DFT results

Calculations on ellisite (Tl3AsS3) (at 6 GPa) with HSE06@PBE yield a theoretical minimum vertical band gap of 0.820 eV.
With PBE, we obtain for AgYO2 in R-3m, #166 a one-third of the trace of the high-frequency dielectric tensor of 5.441, a directionally averaged long-wavelength refractive index of 2.333 and a birefringence (ne − no) of -0.019.
Calculations on GaAl3Sb4 in I-42m with MACE-MPA-0 (machine-learned potential) yield a formation enthalpy of -0.17 eV/atom.
Calculations on a 2D sheet of VCrCl6 (-1% uniaxial strain in its plane, at right angles to a shortest lattice vector) with PBE yield a largest atomic spin magnetic moment of 3.015 Bohr magnetons.
Calculations on TiSSe in R3m with PBE+D3(BJ) yield an average volume per atom of 19.5 Å3/atom.
Calculations on CsFeS2 in Immm (+1% uniaxial strain along [010]) with PBE (remark: doubtful: it relaxed to a cell whose proportions differ from the given one's by over 8%) yield an average volume per atom of 30.0 Å3/atom. Experimentally, unstrained CsFeS2 (Immm) has a volume of 28.79 Å³/atom (diffraction).
Calculations on TaCd2 in Cmmm, #65 with PBE yield a DOS within ~0.2 eV of EF of 0.400 states/eV per atom.
With PBE, we obtain for GeSiO4 in C2, #5 an average volume per atom of 15.9 Å3/atom.
Calculations on CoCu in R-3m, #166 with SevenNet-l3i5 (machine-learned potential) yield a lowest zone-centre optic mode frequency (negative when imaginary) of 119.8 1/cm.
With Tersoff (force field), we obtain for 4H-Ge in P63/mmc, #194 (+2.4% biaxial strain in the (0001) plane) (remark: without LO-TO splitting) a highest optical phonon frequency at Γ of 322 1/cm. Experiment gives unstrained Ge (diamond, Fd-3m) a highest zone-centre phonon of 300.7 cm⁻¹ (single crystal, 298 K, Raman scattering).
Calculations on Na2OsO4 in P-62m, #189 (-2.4% biaxial strain in the (0001) plane) with MACE-MPA-0 (machine-learned potential) yield a strain energy per atom of 5.657 meV atom⁻¹ and an average in-plane normal stress (+ tensile, − compressive) of -3.139 GPa.
Calculations on PbSnBi2 in P3m1, #156 (+0.75% biaxial strain in the (0001) plane) with PBE yield a (0001) out-of-plane strain of -0.509 %.
With PBE, we obtain for HfSiO4 in Ima2 (+1% uniaxial strain along [100]) a strain energy per atom of 0.536 meV atom⁻¹ and a uniaxial tensile stress (negative in compression) of 0.744 GPa.
Calculations on PdAl in R-3m, #166 with AM05 yield an average volume per atom of 14.4 Å3/atom.
Calculations on ScInN2 in C2/m (+1% biaxial strain in the (001) plane, other dimensions held) with PBE yield a theoretical VBM–CBM gap of 1.45 eV.
With PBE, we obtain for TaC in Fm-3m, #225 (on the lattice of VC) an incompressibility of 759 GPa. As measured, unstrained TaC (rock salt, Fm-3m) has a bulk modulus of 283 GPa (single crystal, from measured single-crystal elastic constants).
Calculations on Ag3AuCl4 in P-43m with optB88-vdW yield an electron band mass of 0.25 m0.
Calculations on La2FeBiO6 in R-3, #148 with PBE (remark: not the ground state) yield an electron band mass of 0.87 m0.
With PBE+D3(BJ), we obtain for AgCuF2 in P4/mmm, #123 a formation enthalpy of -0.75 eV/atom.
Calculations on Ba2TiMoO6 in P4/mmm, #123 (-2.4% uniaxial strain along [110]) with PET-MAD-S 1.6 (machine-learned potential) yield an average volume per atom of 12.8 Å3/atom.
Calculations on Ga5P2As3 in R3m with LDA yield a formation enthalpy of -0.35 eV/atom.
Calculations on L12 Pt3Fe in Pm-3m with PW91 yield a lowest zone-centre optic mode frequency (negative when imaginary) of 96.27 1/cm.
Calculations on BaSnO2Se in P4/mmm, #123 with r²SCAN+D3(BJ) yield a formation enthalpy of -1.70 eV/atom.
With PBEsol, we obtain for PbRu3O8 in Cmmm, #65 (-1.5% biaxial strain in the (001) plane, other dimensions held) a DOS within ~0.4 eV of EF of 0.554 states/eV per atom.